{"formula": "Y₂AsN", "sg": "#123", "case": "external pressure of 10 GPa", "xc": "HSE12", "volume [Å³ per atom]": 18.3}
{"formula": "Sc₆In₂GaS₃", "sg": "#12", "xc": "OFR2", "volume [Å³ per atom]": 19.9}
{"formula": "TaIrNi", "sg": "P63/mmc", "xc": "HSE06", "volume [Å³ per atom]": 13.8}
{"formula": "ordered Ta₀.₅Nb₀.₅Pt₂Al₃", "sg": "#139", "xc": "HSE06", "volume [Å³ per atom]": 15.2}
{"formula": "SnS₂", "sg": "#227", "xc": "optPBE-vdW", "volume [Å³ per atom]": 24.4}
{"formula": "Ga₂Al₂N₃P", "sg": "#156", "case": "(0001) biaxial strain, ε = +0.8%", "xc": "PBEsol", "volume [Å³ per atom]": 12.9}
{"formula": "SrCuGe₃", "sg": "#107", "xc": "HSE06", "volume [Å³ per atom]": 20.2}
{"formula": "TeO₃", "sg": "#52", "xc": "PET-OMAD-S (machine-learned potential)", "volume [Å³ per atom]": 13.9, "observed": "TeO3 (R-3c): volume = 11.27 Å³/atom (diffraction)"}
{"formula": "ZnO", "sg": "#160", "xc": "BEEF-vdW", "volume [Å³ per atom]": 12.6, "observed": "ZnO (P63mc): volume = 11.90 Å³/atom (298 K, diffraction)"}
{"formula": "ordered W₀.₅Mo₀.₅SiC₂", "sg": "#156", "xc": "HISS", "volume [Å³ per atom]": 11.2}
{"formula": "ZrPb", "sg": "Cmcm", "xc": "HSE12s", "volume [Å³ per atom]": 24.5}
{"formula": "NbRh₂Zn", "sg": "#139", "xc": "HSE06", "volume [Å³ per atom]": 14.5}